DFT results

## rhombohedral TiTaIrPtGe2 [R3m, no. 160]
DFT-r2SCAN results
lattice thermal conductivity along the a axis at 300 K from the Boltzmann transport equation with r2SCAN: 23.12 W/mK
lattice thermal conductivity along the b axis at 300 K (BTE, r2SCAN): 23.12 W/mK
c-axis lattice thermal conductivity at 300 K from the Boltzmann transport equation with r2SCAN: 20.34 W/mK
phonon mean free path at which the normalized cumulative κL reaches 0.5 (BTE with r2SCAN, T = 300 K): 90.4 nm
r2SCAN-BTE orientationally averaged lattice thermal conductivity at 300 K in the isotopically pure limit: 22.70 W/mK
four-phonon contribution to the total scattering rate of heat-carrying phonons at 300 K (BTE, r2SCAN): 2.7 %

## Mg3VS4 [R-3m]
r2SCAN+rVV10 results
remark: without scattering by spins
lattice thermal conductivity along the a axis at 300 K from the Boltzmann transport equation with r2SCAN: 10.90 W/mK
lattice thermal conductivity along the b axis at 300 K (BTE, r2SCAN): 10.90 W/mK
c-axis lattice thermal conductivity at 300 K from the Boltzmann transport equation with r2SCAN: 9.07 W/mK
r2SCAN-BTE orientationally averaged lattice thermal conductivity at 300 K in the isotopically pure limit: 10.63 W/mK
κL along the highest-κ direction at 300 K (r2SCAN, BTE): 10.90 W/mK

## tetragonal Cd4Se3S [I-42m, no. 121]
DFT-r2SCAN results
lattice thermal conductivity along the a axis at 300 K from the Boltzmann transport equation with r2SCAN: 7.55 W/mK
lattice thermal conductivity along the b axis at 300 K (BTE, r2SCAN): 7.55 W/mK
c-axis lattice thermal conductivity at 300 K from the Boltzmann transport equation with r2SCAN: 7.43 W/mK
phonon mean free path at which the normalized cumulative κL reaches 0.5 (BTE with r2SCAN, T = 300 K): 250.6 nm
r2SCAN-BTE orientationally averaged lattice thermal conductivity at 300 K in the isotopically pure limit: 7.64 W/mK
r2SCAN four-phonon scattering fraction for heat-carrying modes at 300 K: 38 %

## beta-carborundum
DFT-r2SCAN results
lattice thermal conductivity along the a axis at 300 K from the Boltzmann transport equation with r2SCAN: 491.53 W/mK
lattice thermal conductivity along the b axis at 300 K (BTE, r2SCAN): 491.53 W/mK
c-axis lattice thermal conductivity at 300 K from the Boltzmann transport equation with r2SCAN: 491.53 W/mK
phonon mean free path at which the normalized cumulative κL reaches 0.5 (BTE with r2SCAN, T = 300 K): 514.3 nm
r2SCAN-BTE orientationally averaged lattice thermal conductivity at 300 K in the isotopically pure limit: 571.80 W/mK
four-phonon contribution to the total scattering rate of heat-carrying phonons at 300 K (BTE, r2SCAN): 1.0 %
observed: thermal conductivity 4.9 W/(cm K), or 490 W/(m K) (β), thermal conductivity 490 W/(m K) (β (3C), single crystal, 300 K)

## trigonal Ca2Mg(CO3)3 [P-3c1, no. 165]
DFT-r2SCAN results
lattice thermal conductivity along the a axis at 300 K from the Boltzmann transport equation with r2SCAN: 3.29 W/mK
lattice thermal conductivity along the b axis at 300 K (BTE, r2SCAN): 3.29 W/mK
c-axis lattice thermal conductivity at 300 K from the Boltzmann transport equation with r2SCAN: 3.07 W/mK
phonon mean free path at which the normalized cumulative κL reaches 0.5 (BTE with r2SCAN, T = 300 K): 16.0 nm
r2SCAN-BTE orientationally averaged lattice thermal conductivity at 300 K in the isotopically pure limit: 3.26 W/mK
four-phonon contribution to the total scattering rate of heat-carrying phonons at 300 K (BTE, r2SCAN): 24.0 %

## hexagonal cadmium(II) telluride (CdTe) [P6_422, no. 181]
r2SCAN+rVV10 results
lattice thermal conductivity along the a axis at 300 K from the Boltzmann transport equation with r2SCAN: 1.17 W/mK
lattice thermal conductivity along the b axis at 300 K (BTE, r2SCAN): 1.17 W/mK
c-axis lattice thermal conductivity at 300 K from the Boltzmann transport equation with r2SCAN: 1.38 W/mK
phonon mean free path at which the normalized cumulative κL reaches 0.5 (BTE with r2SCAN, T = 300 K): 13.4 nm
r2SCAN-BTE orientationally averaged lattice thermal conductivity at 300 K in the isotopically pure limit: 1.25 W/mK
four-phonon contribution to the total scattering rate of heat-carrying phonons at 300 K (BTE, r2SCAN): 20.9 %
observed: CdTe (F-43m): thermal conductivity 7.5 W/(m K) (300 K), thermal conductivity 6 W/(m K) (298 K, approximate value)

## tetragonal CuGaGe2P4 [I-42m, no. 121]
r2SCAN+rVV10 results
lattice thermal conductivity along the a axis at 300 K from the Boltzmann transport equation with r2SCAN: 59.57 W/mK
lattice thermal conductivity along the b axis at 300 K (BTE, r2SCAN): 59.57 W/mK
c-axis lattice thermal conductivity at 300 K from the Boltzmann transport equation with r2SCAN: 53.41 W/mK
phonon mean free path at which the normalized cumulative κL reaches 0.5 (BTE with r2SCAN, T = 300 K): 431.2 nm
r2SCAN-BTE orientationally averaged lattice thermal conductivity at 300 K in the isotopically pure limit: 63.45 W/mK
four-phonon contribution to the total scattering rate of heat-carrying phonons at 300 K (BTE, r2SCAN): 10.8 %

## cubic tin(IV) sulfide (SnS2) [Fd-3m, no. 227]
DFT-r2SCAN results
lattice thermal conductivity along the a axis at 300 K from the Boltzmann transport equation with r2SCAN: 6.50 W/mK
lattice thermal conductivity along the b axis at 300 K (BTE, r2SCAN): 6.50 W/mK
c-axis lattice thermal conductivity at 300 K from the Boltzmann transport equation with r2SCAN: 6.50 W/mK
phonon mean free path at which the normalized cumulative κL reaches 0.5 (BTE with r2SCAN, T = 300 K): 107.3 nm
r2SCAN-BTE orientationally averaged lattice thermal conductivity at 300 K in the isotopically pure limit: 6.64 W/mK
four-phonon contribution to the total scattering rate of heat-carrying phonons at 300 K (BTE, r2SCAN): 4.0 %
observed: SnS2 (P-3m1): thermal conductivity 3.45 W/(m K) (nanostructure, 16 nm, in the basal plane, 295 K, microfabricated thermoelectric measurement platform)